Within PET-OMAD-S (machine-learned potential), alpha-Si3N4 (space group P31c) ((0001) plane strained biaxially by -0.75%) is found to have a cell volume per atom of 10.4 Å³/atom. Experiment gives unstrained Si3N4 (P31c) a volume of 10.49 Å³/atom (diffraction).
tetragonal SrLaScO4 (space group I4mm) was studied in PBEsol, where its cell volume per atom equals 14.4 Å³/atom.
CaFeSi2O6 (space group C2/c) (+1% biaxial strain in the (100) plane) was studied in PBEsol, where its cell volume per atom equals 11.2 Å³/atom. Experimentally, unstrained CaFeSi2O6 (C2/c) has a volume of 11.27 Å³/atom (diffraction).
rhombohedral ordered AlP0.5Sb0.5 (space group R3m) was studied in r²SCAN, where its cell volume per atom equals 24.8 Å³/atom.
monoclinic Mg4SnSiO8 (space group P2/m) was studied in PBE, where its cell volume per atom equals 10.3 Å³/atom.
alpha-Sn was studied in PET-OMAD-S (machine-learned potential), where its cell volume per atom equals 34.8 Å³/atom. Experiment gives it a volume of 34.19 Å³/atom (diffraction).
monoclinic Ti2Nb3MoN6 (space group Cm) was studied in PET-OMat-S (machine-learned potential), where its cell volume per atom equals 10.4 Å³/atom.
Within PET-MAD-S 1.6+D3(BJ) (machine-learned potential), Hf4ZrS2Se8 (space group P-3m1) (at 6 GPa) is found to have a cell volume per atom of 21.7 Å³/atom.
T′-La2PdO4 was studied in vdW-DF-cx, where its cell volume per atom equals 14.5 Å³/atom. In the lab, it shows a volume of 14.82 Å³/atom (diffraction).
Within PW91, orthorhombic Si2CN4 (space group Aea2) is found to have a cell volume per atom of 13.5 Å³/atom.
Within CHGNet 0.3.0 (machine-learned potential), tetragonal NiRu (space group P4/mmm) is found to have a cell volume per atom of 12.3 Å³/atom.
monoclinic InYAlN3 (space group Cm) was studied in PET-OMAD-S (machine-learned potential), where its cell volume per atom equals 14.2 Å³/atom.
Mn2CoNiP2 (space group R3m) (at 6 GPa) was studied in PBEsol, where its cell volume per atom equals 12.2 Å³/atom.
rhombohedral GdBN2 (space group R-3c) was studied in PBE+U, where its cell volume per atom equals 11.7 Å³/atom.
Within PBEsol, orthorhombic ordered InP0.5As0.5 (space group Pmm2) ((001) plane strained biaxially by +3%) is found to have a cell volume per atom of 27.4 Å³/atom.
KLaTi2O6 (space group Fm-3m) was studied in PBE, where its cell volume per atom equals 12.1 Å³/atom.
Within MEAM (force field), CrB-type CuZr (uniaxial strain ∥ [001]: +1%) (remark: doubtful: it relaxed to a cell whose proportions differ from the given one's by over 8%) is found to have a cell volume per atom of 17.6 Å³/atom.
monoclinic KInP2S7 (space group C2) was studied in PET-OMat-S (machine-learned potential), where its cell volume per atom equals 26.9 Å³/atom. In experiments on it, the volume is 24.74 Å³/atom (diffraction).
HfZrNb2Si4 (space group Pmmm) was studied in PBEsol, where its cell volume per atom equals 16.3 Å³/atom.
orthorhombic ZrNbCrN3 (space group Imm2) ((001) plane strained biaxially by -0.75%) was studied in PET-OMat-S (machine-learned potential), where its cell volume per atom equals 10.7 Å³/atom.
Within LDA, trigonal InGa3Te2Se2 (space group P3m1) (at p = 2 GPa) is found to have a cell volume per atom of 26.1 Å³/atom.
trigonal W3ReS2Se6 (space group P3m1) was studied in GFN1-xTB (tight binding) (remark: doubtful: it relaxed to a cell whose proportions differ from the given one's by over 8%), where its cell volume per atom equals 18.4 Å³/atom.
Within MACE-MPA-0 (machine-learned potential), rhombohedral GaVC2 (space group R3m) is found to have a cell volume per atom of 12.0 Å³/atom.
rhombohedral Cd3ZnSeTe3 (space group R3m) was studied in PBEsol, where its cell volume per atom equals 31.1 Å³/atom.